Computed values

compound	symmetry	system	functional	remark	result	expt.
Hg2SiTe4	P1, no. 1	-	DFT-r2SCAN	doubtful	mean electron effective mass 0.21 electron masses	-
CrRbTeO6	P312, no. 149	at 5 GPa	mBJ	-	net magnetic moment 0.11 μB per atom	-
Cd6SSe4Te	P3m1, no. 156	-	PBEsol+D3	doubtful: it includes the strain energy of another functional's geometry	formation energy -0.51 eV per atom	-
VB2 (vanadium diboride)	R-3m, no. 166	-	DFT-PBEsol	-	density of states within about 0.2 eV of the Fermi level 0.191 states/eV per atom	-
Fe3CrSe4	P-43m, no. 215	-	optB88-vdW	doubtful: it includes the strain energy of another functional's geometry	formation energy -0.20 eV per atom	-
wolframite-type scandium tantalate	-	-2.4% uniaxial strain along [010]	TM	-	computed smallest direct gap 4.222 eV	-
PbGaKS4	I-4, no. 82	-	DFT-PBEsol	-	hole mass (harmonic mean over directions) 1.393 m_e; shear modulus (Hill average) 8.34 GPa; Young's modulus (Hill average) 21.41 GPa; elastic constant C11 37.09 GPa; elastic constant C12 8.75 GPa	-
Fe7Mn	I4/mmm, no. 139	+5.4% shear strain between [100] and [001]	DFT-r2SCAN	-	density of states within about 0.2 eV of the Fermi level 0.400 states/eV per atom; spin polarisation near the Fermi level -2.89 %; largest spin moment on one atom 2.542 μB	-
MnZn13	C2/m	-	DFT-PBEsol	-	volume 13.9 Å³ per atom	-
PtNiTa	C2/m, no. 12	+3% biaxial strain in the (001) plane	CHGNet 0.3.0 (machine-learned potential)	-	energy relative to the unstrained cell 8.347 meV/atom; mean in-plane stress, positive in tension 2.677 GPa	-
MgRbCsI4	Cmmm, no. 65	-	DFT-r2SCAN	doubtful	hole mass (harmonic mean over directions) 1.168 m_e	-
RhRb3H6	Fm-3m, no. 225	-	AM05	-	formation energy -0.39 eV per atom	-
Pd5FeV2	P-4m2, no. 115	-	DFT-PBEsol	doubtful	formation energy -0.20 eV per atom	-
Fe3Sn2	R-3m	+3% biaxial strain in the (0001) plane, other dimensions held	DFT-PBEsol	-	net magnetic moment 1.22 μB per atom	Fe3Sn2 (R-3m): net moment 1.26 μB/atom (roughly, at 5 K, by magnetometry, on a single crystal)
Cu3CS4	I-42m	-	DFT (LDA)	-	computed band gap 0.00 eV	-
Co5Rh	P-62m, no. 189	-	DFT-PBEsol	-	volume 11.1 Å³ per atom	-